Compound & Space group & Case & lab value & Theory & Remark & Result \\
\hline
Zn$_3$PI$_3$ & Pm, no. 6 & - & - & HSE03 & - & theoretical minimum direct band gap 2.833 eV \\
YSc$_5$WO$_{12}$ & P1, no. 1 & (001) in-plane biaxial strain of +2%, no out-of-plane cell relaxation & - & r²SCAN+SOC & - & theoretical minimum direct band gap 3.583 eV \\
gamma-InSe & R3m & -1% uniaxial strain along [1-100] & unstrained InSe (rhombohedral, R3m): smallest direct gap = 1.35 eV & HSE06+D3 & - & theoretical minimum direct band gap 1.296 eV; strain energy per atom 0.597 meV per atom; tension-positive uniaxial stress -0.628 GPa \\
PbBi2TiO6 & R3 & - & - & DFT-HSE06 & - & theoretical minimum direct band gap 3.678 eV \\
MgB2GeN4 & I-42m & at 8 GPa & - & DFT-HSE06 & - & theoretical minimum direct band gap 4.541 eV \\
Na$_3$MoO$_3$F$_3$ & R3, no. 146 & biaxially strained by -1.5% in the (0001) plane & - & r²SCAN0 & - & theoretical minimum direct band gap 6.817 eV \\
Ca$_3$SnTe$_4$ & I-42m, no. 121 & - & - & B1WC & - & theoretical minimum direct band gap 2.299 eV \\
CdZn$_5$S$_5$Se & P3m1, no. 156 & - & - & PBEsol+D3(BJ) & - & theoretical minimum direct band gap 1.175 eV \\
HfSi5C6 & R3 & +3% biaxial strain in the (0001) plane, other dimensions held & - & DSH & - & theoretical minimum direct band gap 3.229 eV \\
bixbyite In2O3 & Ia-3 & - & band gap = 2.8 eV (cubic) & r²SCAN+D3(BJ) & - & theoretical minimum direct band gap 1.658 eV \\
Bi$_4$Se$_4$I$_3$Cl & Cm, no. 8 & - & - & rVV10 & - & theoretical minimum direct band gap 1.170 eV \\
bct elemental silicon & I4/mmm, no. 139 & - & Si (Fd-3m): smallest direct gap = 3.4 eV (300 K) & DFT-HSE06 & - & theoretical minimum direct band gap 0.954 eV \\
Sc$_2$GaAlN$_4$ & P4/mmm, no. 123 & at a pressure of 3 GPa & - & DFT-HSE06 & - & theoretical minimum direct band gap 1.920 eV \\
rhombohedral lanthanum gallium oxide & R-3c, no. 167 & - & LaGaO3 (Pnma): band gap = 4.4 eV & DFT-HSE06 & - & theoretical minimum direct band gap 5.633 eV \\
Ag$_3$SO$_4$F & P-43m, no. 215 & lattice fixed to that of Ag$_3$SeO$_4$F & - & HISS & - & theoretical minimum direct band gap 4.738 eV \\
Ge5STe4 & R-3m & - & - & DFT-r2SCAN & doubtful: the gap is so narrow that the bands may be crossed or inverted & theoretical minimum direct band gap 0.131 eV \\
YVO$_4$ (yttrium vanadate) & Cmcm, no. 63 & - & YVO4 (I41/amd): band gap = 3.8 eV & DFT-PBEsol & - & theoretical minimum direct band gap 3.239 eV \\
In$_2$GaAlP$_4$ & P-4m2, no. 115 & - & - & DFT-HSE06 & - & theoretical minimum direct band gap 2.164 eV \\
CsGaSe$_2$-mC16 & - & lattice fixed to that of CsAlSe$_2$ & - & HSEsol & - & theoretical minimum direct band gap 3.449 eV \\
Y$_2$SSe$_2$ & Immm, no. 71 & lattice fixed to that of Sc$_2$SSe$_2$ & - & DFT-HSE06 & - & theoretical minimum direct band gap 1.702 eV \\
AlBN$_2$ & P-4m2, no. 115 & at a pressure of 5 GPa & - & DFT-PBEsol & - & theoretical minimum direct band gap 2.974 eV \\
MgGa$_2$SiN$_4$ & I-42m, no. 121 & biaxially strained by -1.5% in the (001) plane & - & r²SCAN+D4 & - & theoretical minimum direct band gap 3.627 eV \\
SrSnSeO$_6$ & P312, no. 149 & - & - & r²SCANh & - & theoretical minimum direct band gap 3.994 eV \\
Li2ZnSiS2Te2 & C2 & - & - & B3LYP & - & theoretical minimum direct band gap 2.984 eV; G$_{Hill}$ 20.16 GPa; VRH Young's modulus 50.99 GPa; polycrystalline Poisson's ratio ν (Hill average) 0.264; longitudinal sound velocity v$_l$ (polycrystalline) 4.170 km s⁻¹; aggregate shear-wave velocity V$_S$ 2.360 km s⁻¹ \\